Computed values

HfTa3Zr4 (Cmmm, #65) was studied in MACE-MPA-0 (machine-learned potential), where its formation energy equals 0.16 eV/atom.
Sr2RhFeSi2 (P-4m2, #115) was studied in DFT (r2SCAN), where its density of states within about 0.2 eV of the Fermi level equals 0.703 states/eV per atom.
Experiment gives ScNbO4 (monoclinic wolframite-type, P2/c) a band gap of 4.8 eV (powder, UV-vis diffuse reflectance). ScNbO4 (P-4m2, #115) was studied in DD-RSH-CAM, where its calculated band gap equals 3.99 eV.
Within DFT-PBEsol, MnAl2B2 (P4/mbm, #127) is found to have a magnetic moment of 0.08 μB/atom.
rhombohedral KNbO3 (R3m) was studied in WC (remark: doubtful), where its hole mass (harmonic mean over directions) equals 1.440 m_e.
When Ti (P63/mmc) is measured, the volume is 17.64 Å³/atom (diffraction). Ti (Pm-3n, #223) was studied in MACE-MPA-0 (machine-learned potential), where its volume equals 17.3 Å³/atom.
Within rVV10, YHCl2 (P63/mmc) is found to have a calculated band gap of 4.02 eV.
Cu2Al (I4/mmm, #139) was studied in hybrid DFT (HSE06), where its calculated band gap equals 0.00 eV.
Within hybrid DFT (HSE06), Ta2W2Ru (I4/mmm) is found to have a formation energy of -0.30 eV/atom.
Within DFT-PBEsol, TaMoC2 (P-6m2, #187) is found to have a volume of 10.7 Å³/atom.
Within hybrid DFT (HSE06), Rb3TaSeTe3 (R3m, #160) is found to have a lattice constant a of 12.73 Å, a lattice constant c of 7.340 Å, a density of 4.346 g/cm³ and a mean distance to the nearest neighbour of 2.849 Å.
Within DFT-PBEsol, Co4FePtNi12 (P-1, #2) (-1% strain applied along the [100] axis) is found to have a lattice constant a of 4.257 Å, a lattice constant b of 6.563 Å, a lattice constant c of 7.447 Å, a density of 10.27 g/cm³, a mean distance to the nearest neighbour of 2.429 Å and a shortest distance from Ni to its first shell of neighbours of 2.416 Å.
Within rVV10, C3H20N4S10 (Fmm2) (at 1.5 GPa) is found to have a calculated smallest direct gap of 1.472 eV.
Within HSE12, LuCo2Ga2 (I4/mmm, #139) is found to have a calculated band gap of 0.00 eV.
Within PET-MAD-S 1.6 (machine-learned potential), Nb4Pt5Pd (P4/mmm, #123) (remark: without LO-TO splitting) is found to have a highest zone-center phonon of 236 cm-1.
RhAu3Cu4 (I4/mmm) was studied in PBEsol+DMFT, where its largest lasting moment of a d shell in the paramagnet equals 0.097 μB, its largest instantaneous moment of a d shell equals 1.117 μB and its mass enhancement of the quasiparticles equals 1.107.
Within GFN1-xTB (tight binding), Mo2HfPtSe8 (P2/m, #10) (under 2 GPa pressure) (remark: doubtful: it relaxed to a cell whose proportions differ from the given one's by over 8%) is found to have a density of states within about 0.4 eV of the Fermi level of 0.768 states/eV per atom.
double perovskite Ba2GdSbO6 was studied in DD-r2SCANH, where its largest spin moment on one atom equals 6.795 μB.
NbRuIrCu (Pmmm) (-1.2% biaxial strain in the (001) plane) was studied in PET-OMAD-S (machine-learned potential), where its energy relative to the unstrained cell equals 3.646 meV/atom and its mean in-plane stress, positive in tension equals -3.797 GPa.
Within DFT-PBEsol, Mg3In2O6 (R3m, #160) is found to have a lowest optical phonon at the zone centre (negative if imaginary) of 57.56 cm⁻¹, a mean electronic relative permittivity of 3.944 and a long-wavelength refractive index (mean over directions) of 1.986.
CrGaF6 (R-3) was studied in MACE-MPA-0 (machine-learned potential), where its shear modulus (Hill average) equals 46.47 GPa, its Young's modulus (Hill average) equals 98.12 GPa, its elastic constant C11 equals 84.70 GPa, its elastic constant C12 equals -20.59 GPa, its elastic constant C13 equals 30.86 GPa and its elastic constant C33 equals 122.6 GPa.
Cs3SbF6 (R3, #146) was studied in MS-PBEl (remark: doubtful), where its hole mass (harmonic mean over directions) equals 4.871 m_e.
La4Ni6Au2SiGe7 (I-42m, #121) was studied in DFT (r2SCAN), where its formation energy equals -0.70 eV/atom.
C8H28F10N4O2Ti2 (P21/c, #14) was studied in DFT-PBEsol (remark: not the ground state; doubtful), where its calculated band gap equals 0.37 eV.
Fe2InSi (P4/mmm) (spins alternating (100) planes) was studied in DFT (r2SCAN), where its magnetic moment equals 0.00 μB/atom.
Within AM05, corundum-type Mg4Ta2O9 is found to have a calculated band gap of 4.26 eV.
In experiments on CO2 (alpha-CO2 (cubic), Pa-3), the highest zone-centre phonon is 2344 cm⁻¹ (film, 65 K, infrared transmission spectroscopy). Within SevenNet-l3i5+D3(BJ) (machine-learned potential), dry ice (CO2) (under 4 GPa pressure) (remark: without LO-TO splitting) is found to have a highest zone-center phonon of 2274 cm-1.
Cs2HfO3 (Cmcm, #63) was studied in DFT (r2SCAN), where its calculated smallest direct gap equals 4.555 eV.
Sc3Ag2In (P4/mmm) was studied in DFT (LDA), where its volume equals 19.4 Å³/atom.
Experiment gives Ba3GeO (Pnma) an optical gap of 0.58 eV (at an unstated temperature, by diffuse reflectance, on a polycrystal). inverse perovskite Ba3GeO (Pnma, #62) (under +3.6% shear between [001] and [100]) was studied in DFT (r2SCAN), where its calculated smallest direct gap equals 0.468 eV.
Nb3Ir3Ge2Si (P-62m) was studied in mBEEF (remark: doubtful: it includes the strain energy of another functional's geometry), where its formation energy equals -0.63 eV/atom.
MgIn2HfO6 (R-3, #148) was studied in TPSS, where its calculated band gap equals 2.59 eV.